First-principles data

GeSb2STe3 (space group #160) / rev-vdW-DF2 / energy of formation -0.16 eV per atom
rhombohedral LaAlO3 (space group #167), (11-20) slab, slab thickness = 8.0 Å / r2SCAN+D4 / electron affinity 2.06 eV
LaCo3NiZn (space group #187) / GGA-PBEsol (remark: doubtful) / density of states within about 0.4 eV of the Fermi level 1.053 states/eV per atom
TaSi2 (space group #139), (001) slab, slab thickness = 16.3 Å / GGA-PBEsol / surface energy 2.12 J/m²
HfSnS2Se2 (space group #6), ultrathin sheet, number of layers: 2 / vdW-DF-C09 / computed band gap 0.00 eV
Fe2PtPd (space group #47) / EAM (force field) (remark: without LO-TO splitting) / top optical phonon 244 cm⁻¹
Ni, (111) slab, slab thickness = 9.9 Å / GGA-PBEsol / work function 5.26 eV [experimental value: work function = 5.35 eV (fcc, (111) face)]
NbFeSb half-Heusler, (110) slab, slab thickness = 8.3 Å / r²SCAN / surface energy 2.10 J/m²
Zn5S2Se2Te (space group I-4m2) / Stillinger-Weber (force field) / shear modulus (Hill average) 30.49 GPa / Young's modulus (Hill average) 81.64 GPa / elastic constant C11 143.5 GPa / elastic constant C12 55.36 GPa / elastic constant C13 65.05 GPa / elastic constant C33 106.4 GPa
IrInBi (space group F-43m), Si substituting for Bi, 1 in 8 / DFT-LDA / density of states within about 0.4 eV of the Fermi level 0.480 states/eV per atom
InTe (space group #194), ultrathin sheet, 1L / PET-OMat-S+D3(BJ) (machine-learned potential) / energy of formation -0.21 eV per atom
NbW2 (space group #65), (010) slab, slab thickness = 6.8 Å / GGA-PBE / work function 4.72 eV
InAlCTe (space group R3m), (11-20) surface, 7.1 Å film / GGA-PBEsol / electron affinity 4.22 eV
ZrSnS4 (space group #12), ultrathin sheet, number of layers: 3 / DFT-LDA (remark: doubtful: the gap is so narrow that the bands may be crossed or inverted) / computed smallest direct gap 0.581 eV
RhCo (space group R-3m), (10-10) surface, 5.3 Å film / DFT-LDA / density of states within about 0.2 eV of the Fermi level 1.800 states/eV per atom / spin polarisation near the Fermi level -19.26 % / largest spin moment on one atom 1.774 μB
InGaAsSb (space group #25), (100) slab, slab thickness = 10.9 Å / PET-MAD-S 1.6 (machine-learned potential) / surface energy 0.49 J/m²
WReSe4 (space group #8) / optB88-vdW / energy of formation -0.31 eV per atom
Nb3Ag (space group P2/m) / r2SCAN+D3(BJ) / density of states within about 0.4 eV of the Fermi level 0.780 states/eV per atom
vacancy-ordered double perovskite Rb2SnCl6 (space group #225) / r2SCAN+D3(BJ)-ATM / mean electronic relative permittivity 2.802 / long-wavelength refractive index (mean over directions) 1.674 / birefringence (extraordinary less ordinary index) 0.000 [experimental value: refractive index = 1.658 (at 589 nm)]
Ba2SrTi3O9 (space group P4mm), neutral Ba vacancy (site 1 of 2), 30-atom cell / GGA-PBEsol (remark: doubtful: the moment doesn't fit the electron count, so bands are partly filled on this k-mesh) / net spin moment of the cell 1.009 μB / largest spin moment on one atom 0.087 μB
InN, neutral indium self-interstitial, 36-atom simulation cell / r²SCAN / largest shift of a host atom 1.048 Å
Hf3Se4Te2 (space group #164), bromine-on-tellurium substitution, sublattice concentration 1/8 / r2SCAN+rVV10 / density of states within about 0.4 eV of the Fermi level 0.172 states/eV per atom
Mg2GaAl3O8 (space group #166), germanium-on-aluminum substitution, sublattice concentration 1/6 / r2SCAN+rVV10 (remark: doubtful) / net spin moment of the cell 0.360 μB / largest spin moment on one atom 0.086 μB
L10 PdNi (space group P4/mmm), (110) surface, 3.8 Å film / MACE-MPA-0 (machine-learned potential) / surface energy 1.65 J/m²
δ-Pd2Al3 / GGA-PBEsol / computed band gap 0.00 eV
ScSnSe2I (space group #119), (100) slab, slab thickness = 6.8 Å / GGA-PBE / computed band gap 0.70 eV
Zr2AlN (space group P63/mmc), Sn substituting for Al, 1 in 8 / DFT-LDA / density of states within about 0.4 eV of the Fermi level 0.369 states/eV per atom
PtAgCu2 (space group #25) / WC / density of states within about 0.4 eV of the Fermi level 0.406 states/eV per atom
B3BiAsSb (space group P3m1), (11-20) surface, 5.5 Å film / GGA-PBEsol / mean distance to the nearest neighbour 2.104 Å / distance between the film's outermost nuclei 4.410 Å / shortest distance between two atoms 1.747 Å
W2MoN3 (space group #187), tantalum-on-tungsten substitution, sublattice concentration 1/8 / GGA-PBE / density of states within about 0.4 eV of the Fermi level 0.424 states/eV per atom
paraelectric SbSI, silicon-on-antimony substitution, sublattice concentration 1/8 / r2SCAN+D3(BJ) / substitution energy 0.67 eV
CdZn2O3 (space group #156), neutral oxygen vacancy defect (next to 4 Zn), 24-atom simulation cell / GGA-PBE / mean outward shift of the defect site's first shell of neighbours -0.100 Å / largest shift of a host atom 0.286 Å